DFT results

DFT-PBEsol predicts that rutile HfO2 has a density of 9.394 g/cm³, a mean distance to the nearest neighbour of 2.079 Å, a lattice constant a of 4.819 Å, a lattice constant c of 3.204 Å and a mean distance from the Hf site to its 6 nearest neighbours of 2.081 Å. Measurements on HfO2 (phase not stated) find a density of 10.108 g/cm³ (X-ray diffraction).
PBE+D3(BJ) gives 1T-TaS2 a density of 7.342 g/cm³, a mean distance to the nearest neighbour of 2.466 Å, a lattice constant a of 3.327 Å, a lattice constant c of 5.782 Å and a mean distance from the Ta site to its 6 nearest neighbours of 2.466 Å. Measurements on it find a density of 7.16 g/cm³ (1s, x-ray) and a = 3.36, c = 5.9 Å (octahedral coordination).
DFT-PBEsol gives PdSe in P63/mmc, no. 194 a density of 8.632 g/cm³, a mean distance to the nearest neighbour of 2.618 Å, a lattice constant a of 3.821 Å, a lattice constant c of 5.642 Å and a shortest distance from Pd to another atom of 2.618 Å. In experiments on PdSe (P42/m), the density is 7.8 g/cm³.
DFT-PBE predicts that MgSnCd2O4 in Pmm2, no. 25 has a density of 5.499 g/cm³, a mean distance to the nearest neighbour of 2.088 Å, a lattice constant a of 3.576 Å, a lattice constant b of 7.461 Å, a lattice constant c of 4.888 Å and a mean distance from the Mg site to its 4 nearest neighbours of 2.006 Å.
DFT-PBE gives Na3LiFe4Se8 in P1 a density of 3.707 g/cm³, a mean distance to the nearest neighbour of 2.464 Å, a lattice constant a of 6.734 Å, a lattice constant b of 7.000 Å, a lattice constant c of 8.849 Å and a mean distance from the Se site to its first shell of neighbours of 2.428 Å.
DFT-PBEsol gives Mg3SeTe2 in Imm2, no. 44 a density of 3.659 g/cm³, a mean distance to the nearest neighbour of 2.648 Å, a lattice constant a of 4.437 Å, a lattice constant b of 13.32 Å, a lattice constant c of 6.251 Å and a mean distance from the Mg site to its 4 nearest neighbours of 2.717 Å.
DFT-PBEsol gives Pb2STe in Pm, no. 6 a density of 7.719 g/cm³, a mean distance to the nearest neighbour of 2.881 Å, a lattice constant a of 4.480 Å, a lattice constant b of 4.361 Å, a lattice constant c of 6.321 Å and a β of the conventional cell of 90.66 °.
DFT-PBE predicts that GeZrTi2O8 in I-4m2, no. 119 has a density of 4.459 g/cm³, a mean distance to the nearest neighbour of 1.844 Å, a lattice constant a of 6.547 Å, a lattice constant c of 6.735 Å and a mean distance from the Ge site to its 8 nearest neighbours of 2.237 Å.
DFT-PBEsol gives GaRbO2 in Fd-3m, no. 227 (-1% biaxial strain in the (001) plane) a density of 4.269 g/cm³, a mean distance to the nearest neighbour of 2.216 Å, a shortest distance from Rb to its first shell of neighbours of 3.440 Å and a longest distance from Rb to its first shell of neighbours of 3.617 Å.
DFT-r2SCAN predicts that Na2PtC2 in P-3m1 has a density of 4.875 g/cm³, a mean distance to the nearest neighbour of 1.956 Å, a lattice constant a of 4.481 Å, a lattice constant c of 5.193 Å and a mean distance from the Na site to its 15 nearest neighbours of 3.218 Å. As measured, it has a = 4.503, c = 5.205 Å (powder).
DFT-PBE gives In5BSbPAs4 in Pm a density of 5.283 g/cm³, a mean distance to the nearest neighbour of 2.487 Å, a lattice constant a of 7.411 Å, a lattice constant b of 4.219 Å, a lattice constant c of 10.43 Å and a β of the conventional cell of 90.86 °.
DFT-PBE gives Al2GaBAs4 in P3m1, no. 156 a density of 4.252 g/cm³, a mean distance to the nearest neighbour of 2.336 Å, a lattice constant a of 3.886 Å, a lattice constant c of 12.97 Å and a mean distance from the As site to its first shell of neighbours of 2.393 Å.